First-principles data

We ran DFT-r2SCAN on rhombohedral perovskite LaCrO3 (remark: not the ground state) and found that its volume is 12 Å³ per atom. Measurements on it find a volume of 11.79 Å³/atom (diffraction). We ran SG4 on H2AlI5 [P1] (remark: doubtful: it includes the strain energy of another functional's geometry) and found that its formation energy is -0.4 eV per atom. We ran AM05 on Ti6AuTe2 [P-62m] and found that its formation energy is -0.5 eV per atom. When La2CaSnO6 [R-3] is calculated with DFT-PBEsol, the bulk modulus is 104 GPa. We ran DFT-HSE06 on GaAlB3N5 [R3m] and found that its elastic constant C13 is 103.4 GPa, its elastic constant C33 is 781.3 GPa, its elastic constant C44 is 140.2 GPa, its Poisson's ratio (Hill average) is 0.244, its Vickers hardness (empirical estimate) is 26.42 GPa and its longitudinal speed of sound in a polycrystal is 11.03 km/s. When Ag2CdGeTe4 [I-42m] is calculated with DFT (LDA), the volume is 30 Å³ per atom. We ran mBEEF on CuInSn [P4_2/mmc] and found that its calculated band gap is 0.0 eV. When Hf2Zr3NbN6 [P-62m] is calculated with DFT-PBEsol, the bulk modulus is 280 GPa. When Cd3Hg2S4Te [Imm2] (+3% biaxial strain in the (100) plane, other dimensions held) is calculated with DFT-r2SCAN (remark: doubtful: the gap is so narrow that the bands may be crossed or inverted), the calculated smallest direct gap is 0.046 eV. We ran PET-OMat-S (machine-learned potential) on TiZnBi [I4/mmm] (remark: without LO-TO splitting) and found that its highest zone-center phonon frequency is 235 cm⁻¹. When Ti2Se3 [R-3c] is calculated with DFT-PBEsol (remark: without LO-TO splitting), the highest zone-center phonon frequency is 310 cm⁻¹. We ran DFT (LDA) on AgCaCoH6 [F-43m] and found that its mean electron effective mass is 0.68 electron masses. When ScGaAlN3 [I4mm] is calculated with TASK (remark: doubtful), the mean electron effective mass is 0.34 electron masses. We ran EV93 on LuVO4 [P2/c] and found that its calculated smallest direct gap is 2.074 eV. When LuVO4 (I41/amd) is measured, the band gap is 3.8 eV (single crystal). We ran DFT-r2SCAN on La2Au3Ag [Pmm2] and found that its density is 11.05 g/cm³, its mean distance to the nearest neighbour is 2.912 Å, its lattice constant a is 3.749 Å, its lattice constant b is 4.730 Å, its lattice constant c is 8.275 Å and its mean distance from the Ag site to its 3 nearest neighbours is 2.720 Å. We ran G0W0+BSE on BeCdO2 [I-42d] (at 6 GPa) and found that its refractive index at 589 nm with excitons is 2.112. When TiO [P-62m] (-2.4% biaxial strain in the (10-10) plane) is calculated with PBEsol+DMFT, the calculated band gap is 0.0 eV. We ran r2SCAN-L on ZrPtGe [F-43m] (-3% biaxial strain in the (001) plane) and found that its energy relative to the unstrained cell is 20.61 meV/atom and its mean in-plane stress, positive in tension is -5.675 GPa. When BaSrMg4 [Imm2] is calculated with DFT-PBEsol (remark: without LO-TO splitting), the highest zone-center phonon frequency is 213 cm⁻¹. We ran PET-OMat-S (machine-learned potential) on LiCdPTe4 [I-4] (-1.6% uniaxial strain along [110]) and found that its volume is 35 Å³ per atom. We ran DFT-r2SCAN on zinc-blende GaAs [F-43m] and found that its lattice constant a is 5.666 Å, its density is 5.281 g/cm³, its mean distance to the nearest neighbour is 2.454 Å and its mean distance from As to its 4 nearest neighbours is 2.454 Å. Experiment gives it a = 5.653 Å (300 K, bulk) and a density of 5.32 g/cm³ (semi-insulating). We ran DFT-PBEsol on CdHg2Zn3S6 [P3m1] (remark: doubtful) and found that its mean lattice thermal conductivity at 300 K is 1.675 W/(m K), its lattice thermal conductivity along the c axis at 300 K is 0.749 W/(m K) and its mean lattice thermal conductivity at 300 K with a single isotope of each element is 1.706 W/(m K). We ran DFT-PBEsol on YMo5 [P4/mmm] and found that its density of states within about 0.2 eV of the Fermi level is 0.780 states/eV per atom, its Drude plasma energy (mean over directions) is 5.644 eV, its Drude plasma energy (in the basal plane) is 6.282 eV, its Drude plasma energy (along c) is 4.078 eV, its resistivity times mean free path, ρλ (mean over directions) is 8.742 10⁻¹⁶ Ω m² and its resistivity times mean free path, ρλ (in the basal plane) is 6.934 10⁻¹⁶ Ω m². When HfPd5Zn [P4/mmm] (on the lattice of NbPd5Zn) is calculated with DFT-r2SCAN, the resistivity from phonons at 300 K (in the basal plane) is 9.619 μΩ cm, the resistivity from phonons at 300 K (along c) is 11.53 μΩ cm, the electron-phonon coupling constant λ is 0.208 and the electrons' mean free path at 300 K is 16.76 nm. We ran DFT-r2SCAN on LaO [I-43m] and found that its calculated band gap is 0.0 eV. When LaO (NaCl type, Fm-3m) is measured, the band gap is 0 eV (metallic, no gap). We ran DFT-r2SCAN on Zr2Pt2S2Te3Se3 [Cm] (remark: doubtful: it includes the strain energy of another functional's geometry) and found that its formation energy is -0.8 eV per atom. We ran DFT-r2SCAN on La2GeSi [Amm2] and found that its electron-phonon coupling constant λ is 0.495 and its electrons' mean free path at 300 K is 3.197 nm. We ran DFT-PBEsol on zinc-blende MgSe [F-43m] (+1.2% biaxial strain in the (111) plane) and found that its calculated smallest direct gap is 2.374 eV. Experiment gives unstrained MgSe (zinc blende, F-43m) a band gap of 4.05 eV (300 K). We ran PBEsol+SOC on SnSiGe2 [P3m1] (at 3 GPa) and found that its calculated band gap is 0.0 eV. We ran HISS on ScGaN2 [Cm] and found that its lowest optical phonon at the zone centre (negative if imaginary) is 145.4 cm⁻¹. When YCd2PO6 [R-3] is calculated with MGGAC, the mean electron effective mass is 0.35 electron masses. We ran DFT-PBEsol on BaCaN4 [C2] and found that its density of states within about 0.4 eV of the Fermi level is 0.458 states/eV per atom and its highest zone-centre vibration of the computed cell is 1599 cm⁻¹.